{"formula": "RuWO5", "sg": "Amm2, No. 38", "xc": "MACE-MPA-0 (machine-learned potential)", "remark": "without LO-TO splitting", "highest-frequency Γ mode without LO–TO splitting [cm⁻¹]": 795}
{"formula": "K3RbAg2Bi2", "sg": "Pm, No. 6", "xc": "r2SCAN meta-GGA", "remark": "without LO-TO splitting", "highest-frequency Γ mode without LO–TO splitting [cm⁻¹]": 166}
{"formula": "Y2AlSi2", "sg": "Immm", "xc": "HISS", "remark": "without LO-TO splitting", "highest-frequency Γ mode without LO–TO splitting [cm⁻¹]": 403}
{"formula": "GeSi5C2", "sg": "Amm2, No. 38", "xc": "r2SCAN meta-GGA", "remark": "without LO-TO splitting", "highest-frequency Γ mode without LO–TO splitting [cm⁻¹]": 634}
{"formula": "CuAl2-type Zr2Ni", "xc": "HSE06 hybrid DFT", "remark": "without LO-TO splitting", "highest-frequency Γ mode without LO–TO splitting [cm⁻¹]": 205}
{"formula": "Ba2TlNbO6", "sg": "Fm-3m, No. 225", "xc": "r2SCAN meta-GGA", "remark": "without LO-TO splitting", "highest-frequency Γ mode without LO–TO splitting [cm⁻¹]": 787}
{"formula": "PbSnSSe", "sg": "P2/m, No. 10", "case": "biaxial ε∥ = -1.6%, (010) plane", "xc": "MACE-MPA-0 (machine-learned potential)", "remark": "without LO-TO splitting", "highest-frequency Γ mode without LO–TO splitting [cm⁻¹]": 203}
{"formula": "Zr2ZnSi2", "sg": "C2/c, No. 15", "xc": "DFT (PBEsol)", "remark": "without LO-TO splitting", "highest-frequency Γ mode without LO–TO splitting [cm⁻¹]": 401}
{"formula": "Ba2ZnSn", "sg": "Fm-3m, No. 225", "xc": "HSE12+SOC", "remark": "without LO-TO splitting", "highest-frequency Γ mode without LO–TO splitting [cm⁻¹]": 95}
{"formula": "infinite-layer SrCuO2", "sg": "P4/mmm", "case": "+1.5% uniaxial strain along [100]", "xc": "r2SCAN meta-GGA", "remark": "without LO-TO splitting", "highest-frequency Γ mode without LO–TO splitting [cm⁻¹]": 531, "measured": "unstrained SrCuO2 (Cmcm): highest zone-centre phonon 580 cm⁻¹ (single crystal, polarized far-infrared reflectivity fit)"}
{"formula": "SrCO3", "sg": "R3m, No. 160", "case": "[1-100] axis strained by +2%, remaining dimensions unchanged", "xc": "r2SCAN meta-GGA", "remark": "without LO-TO splitting", "highest-frequency Γ mode without LO–TO splitting [cm⁻¹]": 1435, "measured": "unstrained SrCO3 (Pnma): highest zone-centre phonon 1546 cm⁻¹ (298 K, Raman spectroscopy)"}
{"formula": "BaCa3Pb8", "sg": "R32, No. 155", "xc": "PET-MAD-S 1.6 (machine-learned potential)", "remark": "without LO-TO splitting", "highest-frequency Γ mode without LO–TO splitting [cm⁻¹]": 162}
{"formula": "Zr2Pt2GaSb", "sg": "I-42d, No. 122", "xc": "PET-OMat-S (machine-learned potential)", "remark": "without LO-TO splitting", "highest-frequency Γ mode without LO–TO splitting [cm⁻¹]": 229}
{"formula": "Ag3TiF7", "sg": "R3m, No. 160", "case": "ε_[11-20] = -2%, uniaxial", "xc": "DFT (PBEsol)", "remark": "without LO-TO splitting", "highest-frequency Γ mode without LO–TO splitting [cm⁻¹]": 539}
{"formula": "ZrNbCSi", "sg": "P-3m1", "xc": "PET-MAD-S 1.6 (machine-learned potential)", "remark": "without LO-TO splitting", "highest-frequency Γ mode without LO–TO splitting [cm⁻¹]": 552}
{"formula": "Cd5SSeTe3", "sg": "R3m, No. 160", "case": "ε_[0001] = +0.8%, uniaxial", "xc": "DFT (PBEsol)", "remark": "without LO-TO splitting", "highest-frequency Γ mode without LO–TO splitting [cm⁻¹]": 265}
{"formula": "SrSnSeO6", "sg": "P312, No. 149", "case": "same cell size and shape as SrSnTeO6", "xc": "PET-OMat-S (machine-learned potential)", "remark": "without LO-TO splitting", "highest-frequency Γ mode without LO–TO splitting [cm⁻¹]": 609}
{"formula": "SrIrZn2", "sg": "R3m, No. 160", "case": "biaxial ε∥ = -4.5%, (0001) plane", "xc": "DFT (PBEsol)", "remark": "without LO-TO splitting", "highest-frequency Γ mode without LO–TO splitting [cm⁻¹]": 288}
{"formula": "Gd3ScO", "sg": "Pm-3m, No. 221", "case": "biaxial ε∥ = -2.4%, (001) plane", "xc": "DFT (PBEsol)", "remark": "not the ground state; without LO-TO splitting", "highest-frequency Γ mode without LO–TO splitting [cm⁻¹]": 367}
{"formula": "Ga5P3Sb2", "sg": "R3m", "case": "+3% biaxial strain in the (11-20) plane, other dimensions held", "xc": "r2SCAN meta-GGA", "remark": "without LO-TO splitting", "highest-frequency Γ mode without LO–TO splitting [cm⁻¹]": 336}
{"formula": "Ba2LaZrO6", "sg": "C2/m", "xc": "DFT (PBEsol)", "remark": "without LO-TO splitting", "highest-frequency Γ mode without LO–TO splitting [cm⁻¹]": 673}
{"formula": "Bi4Sb2Se3", "sg": "P-3m1, No. 164", "case": "same cell size and shape as Bi4As2Se3", "xc": "r2SCAN+D3(BJ)", "remark": "without LO-TO splitting", "highest-frequency Γ mode without LO–TO splitting [cm⁻¹]": 172}
{"formula": "MgCrO4", "sg": "Cmcm, No. 63", "xc": "DFT (PBEsol)", "remark": "without LO-TO splitting", "highest-frequency Γ mode without LO–TO splitting [cm⁻¹]": 1000}
{"formula": "HfTiMoAu", "sg": "P4mm, No. 99", "xc": "r2SCAN meta-GGA", "remark": "without LO-TO splitting", "highest-frequency Γ mode without LO–TO splitting [cm⁻¹]": 280}
{"formula": "CaAg2SiS4", "sg": "I222, No. 23", "xc": "PET-MAD-S 1.6+D3(BJ) (machine-learned potential)", "remark": "without LO-TO splitting", "highest-frequency Γ mode without LO–TO splitting [cm⁻¹]": 513}
{"formula": "PtAu", "sg": "R-3m, No. 166", "xc": "DFT (PBEsol)", "remark": "without LO-TO splitting", "highest-frequency Γ mode without LO–TO splitting [cm⁻¹]": 176}
{"formula": "TaAu", "sg": "Cmcm, No. 63", "case": "same cell size and shape as TaPt", "xc": "PET-OMat-S (machine-learned potential)", "remark": "without LO-TO splitting", "highest-frequency Γ mode without LO–TO splitting [cm⁻¹]": 193}
{"formula": "MoFe3Si2", "sg": "P4/mmm, No. 123", "xc": "MACE-MPA-0 (machine-learned potential)", "remark": "without LO-TO splitting", "highest-frequency Γ mode without LO–TO splitting [cm⁻¹]": 319}
{"formula": "WCu2", "sg": "I4/mmm, No. 139", "case": "same cell size and shape as TaCu2", "xc": "r2SCAN meta-GGA", "remark": "without LO-TO splitting", "highest-frequency Γ mode without LO–TO splitting [cm⁻¹]": 216}
{"formula": "In3Ga5P2As6", "sg": "R3m, No. 160", "case": "biaxial ε∥ = +0.8%, (0001) plane", "xc": "MACE-MPA-0+D3(BJ) (machine-learned potential)", "remark": "without LO-TO splitting", "highest-frequency Γ mode without LO–TO splitting [cm⁻¹]": 351}
{"formula": "Rb2HfCl2I4", "sg": "C2/m", "case": "+1% uniaxial strain along [100]", "xc": "HSEsol", "remark": "without LO-TO splitting", "highest-frequency Γ mode without LO–TO splitting [cm⁻¹]": 297}
{"formula": "SrCu3O4", "sg": "Cmmm, No. 65", "case": "[010] axis strained by -1.5%, remaining dimensions unchanged", "xc": "DFT (PBEsol)", "remark": "doubtful; without LO-TO splitting", "highest-frequency Γ mode without LO–TO splitting [cm⁻¹]": 572}